Simulation summary

According to rigid-ion Morse (force field), the (11-20) surface of α-LiAlO2 (R-3m) (8.5 Å film) has a surface energy γ of 2.63 J/m².
At the PBE+D3(BJ) level, YZrCl2 (#160) shows an enthalpy of formation of -1.44 eV/atom.
At the rSCAN level, TaTeF2 (#123) shows a mean density of states in a window of roughly ±0.4 eV centred on E_F of 0.548 states/eV per atom.
At the PET-OMat-S (machine-learned potential) level, the (100) surface of Fe2ZrSi2 (I4/mmm) (3.8 Å film) shows a surface energy γ of 2.21 J/m².
According to DFT-LDA, ordered Hf0.6Ti0.4N (#166) has a mean density of states in a window of roughly ±0.4 eV centred on E_F of 0.372 states/eV per atom.
At the HSE06@PBE level, the (100) face of ordered ZnSe0.2Te0.8 (#82) (18.9 Å thick film) shows a calculated band gap of 2.01 eV.
At the DFT (PBEsol) level, the (010) face of ordered Zr0.5Ti0.5O2 (#7) (14.9 Å thick film) shows a calculated direct gap E_g,dir of 3.022 eV. In the lab, bulk Zr0.5Ti0.5O2 (alloy, Pbcn) shows a band gap of 3.65 eV (diffuse reflectance at room temperature).
At the PBE+D3(BJ) level, Ga6AsP4N (#1) (remark: doubtful: it includes the strain energy of another functional's geometry) shows an enthalpy of formation of -0.32 eV/atom.
According to DFT (PBEsol), the (11-20) face of Hf5Zr (#187) (4.7 Å thick film) has an E_vac − E_F of 3.43 eV.
According to DFT (PBE), the (111) surface of L12 MnNi3 (Pm-3m) (4.1 Å film) has an average nearest-neighbour interatomic distance of 2.454 Å, a slab thickness between the outermost nuclei of 2.266 Å and a separation of the closest pair of atoms of 2.430 Å.
According to DFT (PBEsol), CoAuAgGa (P4mm) has a lattice constant a of 2.898 Å, a unit-cell parameter c of 6.920 Å, a theoretical density of 12.39 g/cc, an average nearest-neighbour interatomic distance of 2.572 Å and a separation of the closest pair of atoms of 2.401 Å.
According to DFT (PBE), In2GaSc3N6 (#157) has a theoretical density of 4.964 g/cc, an average nearest-neighbour interatomic distance of 2.066 Å, a lattice constant a of 6.073 Å, a unit-cell parameter c of 5.429 Å and an average distance from Sc to its 4 nearest neighbors of 2.106 Å.
According to WC, a neutral vacancy on the tellurium sublattice (V_Te) (site 6 of 7) in GeBiSb3Te7 (#156) (periodic cell with 36 atoms) has a calculated largest energy gap near the Fermi level of 0.229 eV and a calculated energy separation between the highest filled and lowest empty states of 0.229 eV.
According to revPBE, a strontium atom occupying a scandium lattice site (Sr_Sc) in Y3ScCu4 (#229) (1-in-4 replacement) has a mean density of states in a window of roughly ±0.4 eV centred on E_F of 0.748 states/eV per atom.
According to DFT (PBE), a neutral vacancy on the nitrogen sublattice (V_N) (next to 2 Ge and 1 Si) in ordered Ge1.5Si1.5N4 (#146) (28-atom simulation cell, with respect to the elemental phases) has a formation enthalpy of 2.91 eV.
According to SCAN, Zr4Sc2GaTe2 (#38) has a calculated band gap of 0.00 eV.
According to revPBE, the (001) face of NbIrSi (#62) (7.3 Å thick film) has an E_vac − E_F of 4.14 eV.
According to DFT (PBE), a neutral vacancy on the arsenic sublattice (V_As) in AlAs (#119) (32-atom simulation cell, +1.5% equibiaxial strain parallel to (001)) has a mean radial shift ⟨Δr⟩ of the defect's first neighbours (negative if inward) of -0.206 Å and a largest displacement magnitude among host-lattice atoms of 0.228 Å.
According to DFT-LDA, the (11-20) face of wurtzite Si0.5Ge0.5 (#186) (film thickness: 11.9 Å, termination: H) (remark: doubtful: it includes the strain energy of another functional's geometry) has a surface formation energy with respect to the bulk and H2 molecules of 0.178 J/m².
At the DFT (PBEsol) level, the (010) face of ordered GeS0.2Se0.4Te0.4 (#8) (6.0 Å thick film) (remark: doubtful: the cell's symmetry or starting geometry may have kept it from a lower structure) shows an average nearest-neighbour interatomic distance of 2.511 Å, a slab thickness between the outermost nuclei of 4.101 Å and a separation of the closest pair of atoms of 2.216 Å.
According to r2SCAN+D3(BJ), a neutral carbon interstitial (C_i) in 1T'-MoTe2 (periodic cell with 24 atoms) has a largest displacement magnitude among host-lattice atoms of 0.198 Å.
According to DFT (PBEsol), MnCoFe4O8 (F-43m) has a theoretical density of 5.863 g/cc, an average nearest-neighbour interatomic distance of 1.918 Å, a lattice constant a of 8.078 Å, an average distance from Co to its 4 nearest neighbors of 1.901 Å and an average distance from Mn to its 4 nearest neighbors of 1.931 Å. In the lab, Mn0.5Co0.5Fe2O4 (alloy, spinel, Fd-3m) shows a density of 5.18 g/cm³ (powder, X-ray density, ball milled from metal oxides, minor impurity phase, X-ray diffraction).
According to r2SCAN meta-GGA, Ba2RuSnO6 (#225) has a largest local spin magnetic moment μ_spin of 1.531 μ_B.
At the DFT (PBE) level, the (110) face of zinc-blende CdTe (#216) (9.3 Å thick film) (remark: doubtful: it includes the strain energy of another functional's geometry) shows a surface energy γ of 0.19 J/m².